hybrid DFT (HSE06) run on As1 B4 P1 Sb2 in R3m, -0.5% [11-20] uniaxial strain finished: unit-cell parameter a = 3.497 Å, cell length c = 34.40 Å, crystal density = 5.386 g/cm3, avg. NN distance rNN = 2.069 Å, shortest Sb–neighbor distance in the first coordination shell = 2.179 Å, longest Sb bond length in the first coordination shell = 2.279 Å
DFT (r2SCAN) run on FeB-type ZrSi finished: unit-cell parameter a = 7.006 Å, unit cell dimension b = 3.795 Å, cell length c = 5.314 Å, crystal density = 5.609 g/cm3, avg. NN distance rNN = 2.601 Å; vs expt.: a = 6.968, b = 3.778, c = 5.291 Å (diffraction, on the paper's own axes), density = 5.66 g/cm³ (FeB type)